Computed values

Crystal, Symmetry, System, Functional, Remark, Result, experiment
VMoNbS6, -, "neutral vacancy on the S sublattice (next to 1 Mo and 2 Nb) in a sheet, calculated in a cell of 27 atoms", HISS, doubtful, electron affinity 6.1 eV, -
Z-phase NbCrN, -, "P atom occupying a N lattice site, 1 in every 8 substituted", r2SCAN+SOC, -, ΔE_sub 4.2 eV, -
orthorhombic Ca2AsH, No. 63, "neutral vacancy on the Ca sublattice (8-fold site), calculated in a cell of 32 atoms", r2SCAN, -, largest atomic shift in the host crystal 0.262 angstrom, -
tetragonal Cu2CrSe4, No. 121, "atomically thin sheet, 3L", rVV10, -, IP 5.0 eV, -
Cu2GeS3, Imm2, "(100) surface, 7.5 Å film", r2SCAN+SOC, -, electron affinity 5.0 eV, -
ZrRhCuSi2, I-4m2, "(100) surface, 3.7 Å film", HISS, doubtful: it includes the strain energy of another functional's geometry, specific surface energy 2.2 J/m^2, -
hexagonal PdSn(10-10) surface, No. 194, d_slab = 3.5 Å, optB88-vdW, -, E_vac − E_F 4.6 eV, -
In3GaSc2P6, C222, -, PBEsol, -, formation energy per atom -0.4 eV/atom, -
VPd12Ag3, P4/mmm, -, r2SCAN, -, unit cell dimension a 3.930 angstrom; cell parameter along the c axis 15.70 angstrom, -
orthorhombic Zn8S4Se3Te, No. 25, -, HSE06, -, calculated largest gap near E_F 1.941 eV; calculated HOMO-LUMO gap 1.941 eV, -
trigonal TaNbC, No. 156, "neutral vacancy on the Ta sublattice, calculated in a cell of 27 atoms", HSE06, -, density of states within about 0.4 eV of the Fermi energy 0.290 states/eV per atom, -
monoclinic Cd5SeTe4, No. 8, "Cl atom occupying a Te lattice site (site 2 of 2), 1 in every 12 substituted", r2SCAN, -, calculated largest gap near E_F 0.918 eV; calculated HOMO-LUMO gap 0.000 eV, "undoped Cd5SeTe4 (alloy, F-43m): band gap = 1.43 eV (photoluminescence)"